When LuNi₂Si₂ in I4/mmm, #139 (+2% uniaxial deformation along [100]) is calculated with HSE03+SOC, the atomic volume is 14.5 Å³ per atom.
We ran WC on Sn₂Pb₃Se₆ in C2, #5 and found that its atomic volume is 29.4 Å³ per atom.
When ordered Mg₀.₅Zn₀.₅O in P6̄m2, #187 (+2.4% uniaxial deformation along [11̄00]) is calculated with DFT (PBEsol), the atomic volume is 11.2 Å³ per atom.
When CdGa₄Bi₄Te in R3m, #160 (biaxially strained by -1.5% in the (112̄0) plane) is calculated with HISS+SOC, the atomic volume is 31.6 Å³ per atom.
We ran r2SCAN+D3(BJ)-ATM on CdIn₄P₄Se in R3m, #160 and found that its atomic volume is 26.0 Å³ per atom.
We ran DFT (PBEsol) on c-Zr₃N₄ and found that its atomic volume is 10.8 Å³ per atom. In the lab, it shows a volume of 10.94 Å³/atom (diffraction).
We ran optB88-vdW on YZrSb in P4/nmm, #129 and found that its atomic volume is 25.6 Å³ per atom.
We ran AM05 on ordered Cs₀.₅Rb₀.₅LiHgTe₂ in Cmm2, #35 and found that its atomic volume is 33.9 Å³ per atom.
When AuBiOTe in P4/nmm, #129 is calculated with r2SCAN meta-GGA, the atomic volume is 21.1 Å³ per atom.
When AgAuCu2Sn8 in I4/mmm is calculated with DFT (PBEsol), the atomic volume is 23.3 Å³ per atom.
When ordered Sr₀.₅Ca₀.₅Sc₂O₄ in F4̄3m, #216 is calculated with MS1, the atomic volume is 14.1 Å³ per atom.
We ran DFT-LDA on TaSc2Ru3 in P4/mmm and found that its atomic volume is 15.4 Å³ per atom.